According to optB88-vdW, BiCuSr in P6₃/mmc (remark: without LO-TO splitting) has a highest-frequency Γ mode without LO–TO splitting of 167 cm-1.

According to PBEsol, zinc-blende BAs (+1% uniaxial strain along [001]) (remark: without LO-TO splitting) has a highest-frequency Γ mode without LO–TO splitting of 689 cm-1. In the lab, unstrained BAs (zinc blende, F-43m) shows a highest zone-centre phonon of 697.7 cm⁻¹ (single crystal, Raman spectroscopy).

According to PET-OMAD-S (machine-learned potential), Pt₅Mg in Cmmm (remark: without LO-TO splitting) has a highest-frequency Γ mode without LO–TO splitting of 294 cm-1.

According to PBEsol, SrSnHgO2Cl2 in Cm (remark: without LO-TO splitting) has a highest-frequency Γ mode without LO–TO splitting of 560 cm-1.

According to r2SCAN, wolframite-type TaScO₄ (-2% uniaxial strain along [100]) (remark: without LO-TO splitting) has a highest-frequency Γ mode without LO–TO splitting of 838 cm-1.

According to r2SCAN, LuYPAsO₈ in I-4m2 (remark: without LO-TO splitting) has a highest-frequency Γ mode without LO–TO splitting of 1050 cm-1.

At the r2SCAN level, ZnMg₄Se₅ in R3m (on the lattice of Mg4ZnS5) (remark: without LO-TO splitting) shows a highest-frequency Γ mode without LO–TO splitting of 395 cm-1.

According to r2SCAN+D3(BJ), CH₄ in C2/c (at 4 GPa) (remark: without LO-TO splitting) has a highest-frequency Γ mode without LO–TO splitting of 3220 cm-1.

At the r2SCAN level, wurtzite BP (+1.6% uniaxial strain along [11-20], other dimensions held) (remark: without LO-TO splitting) shows a highest-frequency Γ mode without LO–TO splitting of 808 cm-1. As measured, unstrained BP (zinc blende, F-43m) has a highest zone-centre phonon of 794 cm⁻¹ (300 K, Raman scattering).

According to PBEsol, ZnPtRhTa in I-4m2 (remark: without LO-TO splitting) has a highest-frequency Γ mode without LO–TO splitting of 203 cm-1.

According to SevenNet-l3i5 (machine-learned potential), NiTl₂Br₅ in I4mm (remark: doubtful: it relaxed to a cell whose proportions differ from the given one's by over 8%; without LO-TO splitting) has a highest-frequency Γ mode without LO–TO splitting of 236 cm-1.

At the HSE06 level, MgBiO3 in R-3 (+2% biaxial strain in the (10-10) plane, other dimensions held) (remark: without LO-TO splitting) shows a highest-frequency Γ mode without LO–TO splitting of 582 cm-1.

According to PBEsol, Mo₂Si in P-31m (remark: without LO-TO splitting) has a highest-frequency Γ mode without LO–TO splitting of 457 cm-1.

At the r2SCAN level, NaCaLaF6 in P3 (-1% biaxial strain in the (0001) plane) (remark: without LO-TO splitting) shows a highest-frequency Γ mode without LO–TO splitting of 412 cm-1.

According to HSE06, HgCd₂ZnS₄ in P-42m (remark: without LO-TO splitting) has a highest-frequency Γ mode without LO–TO splitting of 297 cm-1.

According to PBEsol, Ga₂Sb₄N₃As₃ in Pmm2 (on the lattice of Ga2Al4N3As3) (remark: without LO-TO splitting) has a highest-frequency Γ mode without LO–TO splitting of 659 cm-1.

According to r2SCAN, Mg₂SSe in R-3m (-1% biaxial strain in the (0001) plane) (remark: without LO-TO splitting) has a highest-frequency Γ mode without LO–TO splitting of 357 cm-1.

At the Stillinger-Weber (force field) level, Cd3ZnSeTe3 in Cm (remark: without LO-TO splitting) shows a highest-frequency Γ mode without LO–TO splitting of 283 cm-1.

At the r2SCAN level, MoLi₃O₃F₃ in R3 (+2% biaxial strain in the (0001) plane) (remark: without LO-TO splitting) shows a highest-frequency Γ mode without LO–TO splitting of 927 cm-1.

According to LDA, Bi₂STeCl₂ in P3m1 (remark: without LO-TO splitting) has a highest-frequency Γ mode without LO–TO splitting of 248 cm-1.

At the r2SCAN level, Al₃AsSb₂ in P3m1 (-0.8% biaxial strain in the (0001) plane) (remark: without LO-TO splitting) shows a highest-frequency Γ mode without LO–TO splitting of 363 cm-1.

At the PET-OMat-S (machine-learned potential) level, BaCaBiBr in R-3m (remark: without LO-TO splitting) shows a highest-frequency Γ mode without LO–TO splitting of 164 cm-1.

At the r2SCAN level, Ca10CuAg in I4/mmm (remark: without LO-TO splitting) shows a highest-frequency Γ mode without LO–TO splitting of 181 cm-1.

According to SOGGA11, NbAs in I4₁md (remark: without LO-TO splitting) has a highest-frequency Γ mode without LO–TO splitting of 256 cm-1. In experiments on it, the highest zone-centre phonon is 268.2 cm⁻¹ (non-centrosymmetric body-centred tetragonal (NbAs type), single crystal, 300 K, polarized micro-Raman).

At the PBEsol level, Li2O in P42/mnm (+0.75% uniaxial strain along [100]) (remark: without LO-TO splitting) shows a highest-frequency Γ mode without LO–TO splitting of 695 cm-1. In the lab, unstrained Li2O (antifluorite, Fm-3m) shows a highest zone-centre phonon of 520 cm⁻¹ (powder, Raman spectroscopy).

According to HSE06, Cu₂BaO₂ in I4₁/amd (+1.5% shear strain between [100] and [001]) (remark: without LO-TO splitting) has a highest-frequency Γ mode without LO–TO splitting of 608 cm-1.

At the HSE06 level, PdAlO2 in R-3m (remark: without LO-TO splitting) shows a highest-frequency Γ mode without LO–TO splitting of 786 cm-1.

At the MACE-MPA-0 (machine-learned potential) level, CuPt₃Y₂ in R-3m (remark: without LO-TO splitting) shows a highest-frequency Γ mode without LO–TO splitting of 243 cm-1.

At the MACE-MPA-0 (machine-learned potential) level, AgAuMgBa in R3m (remark: without LO-TO splitting) shows a highest-frequency Γ mode without LO–TO splitting of 220 cm-1.

At the r2SCAN level, Sc₂MgSe₄ spinel (remark: without LO-TO splitting) shows a highest-frequency Γ mode without LO–TO splitting of 299 cm-1.

At the PET-OMAD-S (machine-learned potential) level, Rb3AuCl2 in Immm (remark: without LO-TO splitting) shows a highest-frequency Γ mode without LO–TO splitting of 119 cm-1.

According to HSEsol, LaLuO3 in Pnma (remark: without LO-TO splitting) has a highest-frequency Γ mode without LO–TO splitting of 647 cm-1.